[r²SCAN+rVV10] CsSnVO4 in P3m1: V/N = 21.5 A^3/atom
[r²SCAN] CsSb(BO3)2 in R-3c: V/N = 14.5 A^3/atom
[r²SCAN] Nb2MoB in Cmcm: V/N = 14.2 A^3/atom
[r²SCAN] SrTl2 in P63/mmc: V/N = 31.4 A^3/atom; vs measured: volume 30.53 Å³/atom (diffraction)
[r²SCAN+rVV10] LiSr2PdH5 in Pmmm: V/N = 12.3 A^3/atom
[r²SCAN+rVV10] ThPSe in I4/mmm: V/N = 23.1 A^3/atom
[r²SCAN+rVV10] ThZrCl8 in C2: V/N = 26.9 A^3/atom
[PBE] KHg2Sn2 in I4/mmm: V/N = 31.6 A^3/atom
[r²SCAN+rVV10] KSi4(SeH)3Se7 in R3: V/N = 28.8 A^3/atom
[rev-vdW-DF2] TlSe-type InGaSe2 in I4/mcm: V/N = 25.7 A^3/atom
[r²SCAN] Al2TeO6 in P-31m: V/N = 9.3 A^3/atom
[r²SCAN] Na3Hg in Fm-3m: V/N = 27.7 A^3/atom